Simulation summary

In the lab, CrPO4 (Imma) shows a volume of 11.74 Å³/atom (diffraction). At the r2SCAN+U level, beta-chromic phosphate in Cmcm, No. 63 shows a volume of 10.3 Å³ per atom.
According to r2SCAN0, cubic Hf<sub>7</sub>TiO<sub>16</sub> in F-43m, No. 216 (no spin) has a volume of 10.7 Å³ per atom.
According to r2SCAN+rVV10, KRe2O4F7 in P2/c has a volume of 13.7 Å³ per atom.
At the r2SCAN+rVV10 level, tetragonal Ag<sub>3</sub>GeTe<sub>4</sub> in I-42m, No. 121 shows a volume of 30.5 Å³ per atom.
According to DFT-r2SCAN, ZrGaAl2 in I4/mmm has a volume of 17.4 Å³ per atom.
According to DFT-r2SCAN, orthorhombic LiSrBi in Pnma, No. 62 has a volume of 29.0 Å³ per atom.
Experimentally, CeO2 (Fm-3m) has a volume of 13.20 Å³/atom (diffraction). According to DFT-r2SCAN, ceria (CeO2) in Fm-3m has a volume of 13.4 Å³ per atom.
According to DFT-r2SCAN, orthorhombic Ce<sub>3</sub>Cu<sub>4</sub>Si<sub>4</sub> in Immm, No. 71 has a volume of 18.5 Å³ per atom.
At the DFT-r2SCAN level, monoclinic La<sub>4</sub>Pd<sub>20</sub>Sn<sub>12</sub>H in Pm, No. 6 (no spin) shows a volume of 20.4 Å³ per atom.
Measurements on CsCrF4 (P-62m) find a volume of 17.28 Å³/atom (293 K, diffraction). According to r2SCAN+U, CsCrF4 in P-62m has a volume of 17.2 Å³ per atom.
According to DFT-r2SCAN, CaTa3S6 in P63/mcm has a volume of 20.8 Å³ per atom.
At the r2SCAN+rVV10 level, monoclinic Ba<sub>2</sub>LaBiO<sub>6</sub> in C2/m, No. 12 shows a volume of 16.9 Å³ per atom.